Simulation summary

## Ba2ZrSnO6 [P4/mmm]
HSE06@PBE results
calculated energy band gap: 5.19 eV
experimental value: BaZr0.5Sn0.5O3 (alloy, Pm-3m): band gap = 4.2 eV (UV-vis diffuse reflectance at room temperature)

## MnNbAs2 [P-3m1]
PBEsol results
calculated energy band gap: 0.00 eV

## indium(II) sulfide (InS) [I4/mcm]
PBE results
calculated energy band gap: 0.30 eV
experimental value: InS (orthorhombic, Pnnm): band gap = 1.9 eV

## Ba2HfPbO6 [P4/mmm], ε_biax = +3% in the (001) plane
HSE06@PBE results
calculated energy band gap: 1.25 eV

## Cu3Se2 [P4mm]
LDA results
calculated energy band gap: 0.00 eV

## ordered GeSe0.375Te0.625 [Cm], ε_biax = +3% in the (001) plane
SCAN results
remark: doubtful: the gap is so narrow that the bands may be crossed or inverted
calculated energy band gap: 0.12 eV

## LaBiAl2O6 [R32]
HSE06 results
calculated energy band gap: 3.87 eV

## Au3CuSn4 [P-3m1]
WC results
calculated energy band gap: 0.00 eV

## WC-type molybdenum mononitride
AM05 results
calculated energy band gap: 0.00 eV
experimental value: MoN (P63mc): band gap = 0 eV (a metal, no gap)

## ordered Sn1.5Ge0.5SiN4 [Pm], P = 6 GPa
r2SCAN results
remark: doubtful: the cell may not be fully relaxed
calculated energy band gap: 1.81 eV

## Li6SiWTe8 [P-42m], ε_biax = +1.6% in the (001) plane
r²SCAN+rVV10 results
calculated energy band gap: 0.00 eV

## CoAlNi2 [R3m]
PBEsol results
calculated energy band gap: 0.00 eV

## ordered Ba0.5Ca0.5TiO3 [P4/mmm], applied [110]–[001] shear of +1.8%
PBE results
calculated energy band gap: 1.87 eV

## PtTe [P63/mmc]
HSE06 results
calculated energy band gap: 0.00 eV
experimental value: PtTe (R-3m): band gap = 0 eV (a metal, no gap)

## LaAlTa2O8 [C2]
HSE06@PBE results
calculated energy band gap: 5.15 eV

## WMo5 [C2/m], (100) in-plane biaxial strain of +3%, no out-of-plane cell relaxation
WC results
calculated energy band gap: 0.00 eV

## ordered Cs0.5Na0.5Cl [R-3m]
RPBE results
calculated energy band gap: 4.69 eV

## half-Heusler YNiBi
PBEsol results
calculated energy band gap: 0.20 eV

## barium difluoride (BaF2) [Pnma], at the lattice parameters of PbF2
HSE06@PBE results
calculated energy band gap: 9.37 eV
experimental value: unstrained BaF2 (Fm-3m): band gap = 10.5 eV

## rutile titania [P4_2/mnm], uniaxial [001] strain of -1%
GW (G₀W₀@PBE) results
calculated energy band gap: 3.19 eV
experimental value: unstrained TiO2 (rutile, P42/mnm): band gap = 3.02 eV (indirect)

## wurtzite boron monophosphide, P = 2.5 GPa
HSE06@PBE results
calculated energy band gap: 1.52 eV
experimental value: BP (F-43m) at ambient pressure: band gap = 2.2 eV (powder, optical spectroscopy)

## YIn2N3 [Immm]
LDA results
calculated energy band gap: 0.47 eV

## YAlO3 [R-3]
GLLB-SC results
calculated energy band gap: 8.44 eV

## ordered Si0.25Ge0.75 [P-6m2], uniaxial [1-100] strain of -1%
PBEsol results
calculated energy band gap: 0.00 eV